Computed values

orthorhombic InVO4 (indium vanadium oxide) (Cmcm, #63) was studied in DFT (PBEsol), where its modulus of elasticity in shear (isotropic) equals 42.0 GPa, its polycrystalline elastic modulus E equals 108 GPa, its isotropic Poisson ratio ν equals 0.281, its C11 equals 201 GPa, its C12 equals 64.5 GPa and its C13 equals 73.2 GPa.
Within r2SCAN0, Cr2CdSe4 spinel is found to have a modulus of elasticity in shear (isotropic) of 31.1 GPa, a polycrystalline elastic modulus E of 82.3 GPa, an isotropic Poisson ratio ν of 0.322, a C11 of 104 GPa, a C12 of 63.7 GPa and a C13 of 63.7 GPa.
rhombohedral Be2SiO4 (R-3, #148) was studied in B3LYP, where its modulus of elasticity in shear (isotropic) equals 106 GPa, its polycrystalline elastic modulus E equals 267 GPa, its isotropic Poisson ratio ν equals 0.260, its C11 equals 330 GPa, its C12 equals 133 GPa and its C13 equals 86.1 GPa. In the lab, it shows a shear modulus of 98.9 GPa (phenacite, single crystal, 298 K, isotropic average), a C11 of 341.9 GPa, a C12 of 148 GPa and a C13 of 136 GPa.
zincblende ZnSe was studied in r2SCAN0, where its modulus of elasticity in shear (isotropic) equals 30.9 GPa, its polycrystalline elastic modulus E equals 80.4 GPa, its isotropic Poisson ratio ν equals 0.301, its C11 equals 93.0 GPa, its C12 equals 54.5 GPa and its C13 equals 54.5 GPa. Measurements on it find a shear modulus of 29.1 GPa, a Young's modulus of 70.3 GPa, a Poisson's ratio of 0.28 (zinc blende), a C11 of 85.7 GPa (cubic) and a C12 of 48.81 GPa (cubic, single crystal, 298 K, constant E).
2H-SnS2 (P-3m1, #164) was studied in rVV10, where its modulus of elasticity in shear (isotropic) equals 21.0 GPa, its polycrystalline elastic modulus E equals 52.9 GPa, its isotropic Poisson ratio ν equals 0.261, its C11 equals 116 GPa, its C12 equals 33.0 GPa and its C13 equals 16.7 GPa.
Within vdW-DF2, YAB (YAl3B4O12) (R32, #155) is found to have a modulus of elasticity in shear (isotropic) of 86.2 GPa, a polycrystalline elastic modulus E of 223 GPa, an isotropic Poisson ratio ν of 0.293, a C11 of 370 GPa, a C12 of 180 GPa and a C13 of 82.0 GPa. In experiments on YAl3B4O12 (R32), the C11 is 404.7 GPa (295 K, ultrasonic pulse-echo), the C12 is 211.4 GPa (295 K, ultrasonic pulse-echo) and the C13 is 97.5 GPa (295 K, ultrasonic pulse-echo).
zincblende InSb was studied in optB88-vdW, where its modulus of elasticity in shear (isotropic) equals 18.9 GPa, its polycrystalline elastic modulus E equals 48.5 GPa, its isotropic Poisson ratio ν equals 0.286, its C11 equals 54.4 GPa, its C12 equals 29.6 GPa and its C13 equals 29.6 GPa. Experimentally, it has a shear modulus of 22.1 GPa (isotropic average of measured elastic constants), a Young's modulus of 61.9 GPa (zincblende, isotropic polycrystal average), a Poisson's ratio of 0.27 (sphalerite), a C11 of 67 GPa (zincblende, single crystal, 298 K, adiabatic) and a C12 of 36.45 GPa (300 K, ultrasound).
Within optB86b-vdW, CaWO4 (I41/a) is found to have a modulus of elasticity in shear (isotropic) of 35.8 GPa, a polycrystalline elastic modulus E of 93.8 GPa, an isotropic Poisson ratio ν of 0.310, a C11 of 148 GPa, a C12 of 66.4 GPa and a C13 of 46.8 GPa. Experiment gives it a shear modulus of 37.18 GPa (tetragonal, 295 K, Hill average of measured adiabatic single-crystal elastic constants), a Young's modulus of 96 GPa, a Poisson's ratio of 0.31 (tetragonal, 293 K, Hill average of single-crystal elastic constants), a C11 of 143.9 GPa (300 K, ultrasound velocities), a C12 of 63.501 GPa (single crystal) and a C13 of 39.2 GPa (tetragonal, single crystal, 298 K).
Within DFT (r2SCAN), hexagonal close-packed Re is found to have a modulus of elasticity in shear (isotropic) of 182 GPa, a polycrystalline elastic modulus E of 472 GPa, an isotropic Poisson ratio ν of 0.298, a C11 of 653 GPa, a C12 of 290 GPa and a C13 of 224 GPa. When it is measured, the shear modulus is 174.5 GPa (296 K), the Young's modulus is 463 GPa, the Poisson's ratio is 0.26 (hcp), the C11 is 612.6 GPa (single crystal, 298 K, adiabatic), the C12 is 270 GPa (single crystal, 298 K, adiabatic) and the C13 is 206 GPa (single crystal, 298 K, adiabatic).
γ-Ni2SiO4 was studied in RPBE, where its modulus of elasticity in shear (isotropic) equals 82.4 GPa, its polycrystalline elastic modulus E equals 214 GPa, its isotropic Poisson ratio ν equals 0.301, its C11 equals 290 GPa, its C12 equals 125 GPa and its C13 equals 125 GPa. When it is measured, the shear modulus is 106 GPa (spinel, single crystal, 298 K), the C11 is 366 GPa (single crystal, 293 K, Brillouin spectroscopy) and the C12 is 155 GPa (spinel, single crystal, 298 K). When Ni2SiO4 (olivine, Pnma) is measured, the Poisson's ratio is 0.29 (single crystal, 298 K, Hill average of single-crystal constants, Brillouin scattering).
Within rev-vdW-DF2, Fe2P (P-62m) is found to have a modulus of elasticity in shear (isotropic) of 87.6 GPa, a polycrystalline elastic modulus E of 232 GPa, an isotropic Poisson ratio ν of 0.323, a C11 of 325 GPa, a C12 of 134 GPa and a C13 of 187 GPa.
Within rVV10, perovskite SnCaO3 is found to have a modulus of elasticity in shear (isotropic) of 76.0 GPa, a polycrystalline elastic modulus E of 194 GPa, an isotropic Poisson ratio ν of 0.275, a C11 of 267 GPa, a C12 of 89.5 GPa and a C13 of 104 GPa. Measurements on it find a shear modulus of 88 GPa (powder, ultrasonic interferometry).